crystal & space group & measured & theory & formation energy [eV/atom] \\
\hline
Li$_3$Ni$_2$RhO$_6$ & C2 & - & r²SCAN+U & -1.53 \\
KNi$_2$P & Pmmn & - & DFT-PBE & -0.38 \\
Li$_2$IrTl & Fm-3m & - & DFT (r2SCAN) & -0.06 \\
NbCoBC & P4/nmm & - & DFT-PBE & -0.29 \\
CsAlGe3O8 & P-1 & - & r²SCAN+rVV10 & -2.22 \\
Cr$_3$Ga & Pm-3n & formation enthalpy -47.2 kJ/mol, or -0.1223 eV/atom (powder, 298 K, direct synthesis calorimetry) & DFT (r2SCAN) & -0.01 \\
In$_4$Hf$_3$O$_{12}$ & R3 & - & DFT (r2SCAN) & -2.73 \\
Mg$_2$B$_6$O$_{11}$ & C2 & - & r²SCAN0 & -2.74 \\